post-perovskite CoNaF3
functional: MACE-MPA-0 (machine-learned potential)
average volume per atom: 12 Å³/atom
experimental value: CoNaF3 (Pnma): volume 11.83 Å³/atom (293 K, diffraction)